First-principles data

- CoCd (P6/mmm), spins parallel: MS-PBEl magnetic moment 0.68 μB/atom
- CoB2SnO6 (R-3): DFT-r2SCAN magnetic moment 0.30 μB/atom [expt.: saturation moment per atom 0.213 μB (powder, in a saturating field, 1.8 K, saturation magnetization in fields up to 14 T)]